Task: estimate the rev-vdW-DF2 result for H<sub>8</sub>TiN<sub>2</sub>F<sub>6</sub> (P-3m1) (at 2 GPa).
Answer: median of the energy distribution of optical transitions 10.60 eV

Q: What does DD-RSH-CAM give for Mg<sub>2</sub>LaTaO<sub>6</sub> (R-3) (at 7.5 GPa)?
A: The computed electronic band gap is 7.17 eV.

Q: What does PET-OMat-S (machine-learned potential) give for Pt2Ni3Al5 (P2/m) (+1.2% uniaxial strain along [001])?
A: The average volume per atom is 13.2 Å^3/atom.

Q: What does OFR2 give for InSnBi (Pnma) (+0.5% biaxial strain in the (010) plane)?
A: The density of states within about 0.4 eV of the Fermi energy is 0.547 states/eV per atom.

Q: What does LAK give for Hf<sub>3</sub>ZrO<sub>8</sub> (R-3m)?
A: The electron effective mass is 1.42 mₑ.

Task: estimate the DFT-LDA result for VO (R-3m) (started as C2/m) (remark: doubtful: it includes the strain energy of another functional's geometry).
Answer: E<sub>form</sub> -2.01 eV per atom
In the lab, VO (cubic, Fm-3m) shows a formation enthalpy of -432 kJ/mol.

Task: estimate the rev-vdW-DF2 result for In2Al2Se3Te (Pm).
Answer: average volume per atom 28.8 Å^3/atom

Task: estimate the HSE result for ZnV<sub>2</sub>O<sub>6</sub> (C2) (-1% uniaxial strain along [100]).
Answer: computed min. direct gap 4.148 eV
Measurements on unstrained ZnV2O6 (C2/m) find a smallest direct gap of 2.6 eV (powder, diffuse reflectance).

Q: What does GGA-PBEsol give for Ca<sub>2</sub>TiO<sub>4</sub> (P4<sub>1</sub>22)?
A: The average volume per atom is 13.4 Å^3/atom.

Q: What does r²SCAN+D3(BJ) give for HgSbAs (R3m)?
A: The E<sub>form</sub> is 0.06 eV per atom.

Q: What does r²SCAN give for TaNb<sub>3</sub>Co<sub>4</sub>P<sub>4</sub> (Pm) (at 9 GPa)?
A: The lattice parameter along the a axis is 6.032 Å, the lattice constant b is 3.538 Å, the lattice parameter c is 6.832 Å, the mass per unit volume is 9.331 g/cm3, the mean nearest-neighbor separation is 2.314 Å and the minimum distance from Ta to its nearest neighbors is 2.528 Å.

Q: What does evGW@r²SCAN give for Cs<sub>2</sub>TaSBr<sub>5</sub> (I4mm)?
A: The computed min. direct gap is 4.988 eV.

Q: What does HSE give for powellite (CaMoO<sub>4</sub>) (+1.6% biaxial strain in the (100) plane)?
A: The average volume per atom is 13.4 Å^3/atom.
Measurements on unstrained CaMoO4 (I41/a) find a volume of 12.98 Å³/atom (diffraction).

Task: estimate the SevenNet-0 (machine-learned potential) result for CoAg2Cu (P4/mmm) (remark: without LO-TO splitting).
Answer: ω<sub>max</sub>(Γ) 177 cm-1

Q: What does GLLB-SC give for Cd5HgSSe5 (P3m1)?
A: The directionally averaged hole effective mass (harmonic mean) is 0.226 mₑ.

Task: estimate the HSE result for Mg<sub>2</sub>SnO<sub>4</sub> (Cmc2<sub>1</sub>).
Answer: computed electronic band gap 4.33 eV